We ran DFT-r2SCAN on Al₂Ge₂La [I4/mmm] and found that its volume is 21 Å³ per atom. In experiments on Al2Ge2La (P-3m1), the volume is 22.43 Å³/atom (diffraction).
We ran DFT-PBE on BiSe₃Y [P2₁/m] and found that its formation energy is -1.1 eV per atom.
When Cs4FeS2I2 [Cmmm] is calculated with r²SCAN+rVV10, the calculated least direct gap is 2.00 eV.
We ran r²SCAN+rVV10 on BiCsRa [P4/nmm] and found that its density is 5.58 g/cm³, its energy above competing phases is 59 meV/atom and its cohesive energy is 2.46 eV/atom.
We ran r²SCAN+U on Na2Ti2O5 [Fdd2] and found that its density is 2.57 g/cm³. As measured, Na2Ti2O5 (orthorhombic) has a density of 3.42 g/cm³.
When Fe5CoB2 [I4/mcm] is calculated with DFT-r2SCAN, the density is 7.42 g/cm³, the energy above competing phases is 140 meV/atom, the cohesive energy is 5.15 eV/atom and the states at Fermi level is 0.48 per eV per atom.
We ran r²SCAN+rVV10 on ClFSn [Pnma] and found that its density is 4.16 g/cm³, its energy above competing phases is 28 meV/atom and its cohesive energy is 3.72 eV/atom.
When Fe₄La₃O₁₂Sr [Pm] is calculated with r²SCAN+U, the calculated band gap is 0.0 eV.
When Al₂BaPo₄ [P4/nbm] is calculated with r²SCAN+rVV10, the density is 6.50 g/cm³, the energy above competing phases is -57 meV/atom and the cohesive energy is 3.57 eV/atom.
When Pa₂SnU [I4/mcm] is calculated with DFT-r2SCAN, the volume is 24 Å³ per atom.
When Au₃KS₂ [P3̄m1] is calculated with an optimally tuned hybrid (PBE-based), the tuned share of exact exchange at short range is 32.0 % and the spread of the Wannier function that it's tuned on is 1.40 Å².
We ran r²SCAN+rVV10 on Au₂BiInO₄ [C2/c] and found that its volume is 16 Å³ per atom.
When Al₄Pt₄Y [P4/nmm] is calculated with DFT-r2SCAN, the formation energy is -1.1 eV per atom.
When K₃O₁₀Sc₃Zr₂ [Ama2] is calculated with r²SCAN+rVV10, the density is 3.56 g/cm³, the energy above competing phases is 25 meV/atom and the cohesive energy is 6.42 eV/atom.
We ran r²SCAN+rVV10 on IMg₂P [R3̄m] and found that its net magnetic moment is 0.0 μB per atom.
When Cs2CaBrCl3 [Cmcm] is calculated with HSEsol, the volume is 36 Å³ per atom.
When CaH₂MnO₄ [C2/c] is calculated with DFT-PBE, the largest atomic moment is 2.36 μB, the magnetisation is 0.00 T and the lead of parallel spins over the best other order is -58 meV per magnetic atom.
We ran DFT-r2SCAN on GeHf₃O₈ [I4̄2m] and found that its volume is 11 Å³ per atom.
We ran r²SCAN+rVV10 on Ag₃Hg₂In₃Te₈ [P4̄] and found that its mass that the first step gives off as Te is 4.9 %.
We ran r²SCAN+U on MnSeO3 [R3c] and found that its net magnetic moment is 0.0 μB per atom.
When CoSnY [Pnma] (double counting: fixed, kelvin: 600) is calculated with PBEsol+DMFT at 600 K with a fixed double counting, the magnetic ions' share of the states at the poorer edge of the gap by DMFT, taken as 0 if there is no gap or a wide band sets it is 0.0 %.
When B₂NbNi₂W [P2₁/m] is calculated with DFT-PBE, the net magnetic moment is 0.0 μB per atom.
When GeTe₃Tl₃ [R3̄] is calculated with DFT-HSE06, the calculated band gap is 1.1 eV.
We ran DFT-HSE06 on LaMg3P3 [P63/mmc] and found that its calculated least direct gap is 1.93 eV.
When AlBaFeO₄ [P6₃] is calculated with r²SCAN+U, the largest atomic moment is 3.75 μB, the magnetisation is 0.00 T and the lead of parallel spins over the best other order is -5 meV per magnetic atom.
When Au₄Cr [I4/m] is calculated with DFT-r2SCAN, the volume is 17 Å³ per atom.
We ran r²SCAN+U on FeGd₃O₆ [Cmc2₁] and found that its density is 7.45 g/cm³ and its energy above competing phases is 9 meV/atom.
We ran rev-vdW-DF2 on YBiTe3 [P3m1] and found that its volume is 35 Å³ per atom.
We ran DFT-r2SCAN on AsFMnSr [P4/nmm] and found that its gain of the lowest order found, collinear or not, over the try's own is 0.0 meV per magnetic atom, its gain of a non-collinear order with the crystal held is 0.0 meV per magnetic atom, its gain of a non-collinear order over the lowest collinear one is 0.0 meV per magnetic atom, its gain of a non-coplanar order over the lowest flat or collinear one is 0.0 meV per magnetic atom, its lead of the lowest order, collinear or not, over parallel spins is 479 meV per magnetic atom and its magnetisation with spins free to turn is 0.00 T.
When double perovskite Ba₂InO₆Ta is calculated with DFT-r2SCAN, the density is 7.73 g/cm³, the energy above competing phases is -87 meV/atom and the cohesive energy is 6.13 eV/atom.
When GaInS₃ [R3m] is calculated with DFT-r2SCAN, the formation energy is -0.8 eV per atom.
We ran DFT-r2SCAN on CuCdO2 [C2] and found that its spin polarisation of a current along its best direction is 0.0 %, its largest altermagnetic splitting is 0.00 eV, its mean altermagnetic splitting is 0.000 eV and its lead of the best altermagnetic order over the best other is -4.3 meV per magnetic atom.